Ca2Co4B4ON (space group Cmmm), +2.4% uniaxial strain along [100]; r2SCAN+rVV10; mean atomic volume 10.3 A^3/atom
LiO (space group P42/mnm), at 5 GPa; r²SCAN; mean atomic volume 8.7 A^3/atom; vs experimental value: LiO (P63/mmc) at ambient pressure: volume = 8.47 Å³/atom (diffraction)
ordered HgS0.2Se0.8 (space group #119); PET-MAD-S 1.6 (machine-learned potential); mean atomic volume 29.0 A^3/atom
VPt2 (space group I4/mmm); PBEsol; mean atomic volume 14.5 A^3/atom; vs experimental value: VPt2 (Immm): volume = 14.39 Å³/atom (diffraction)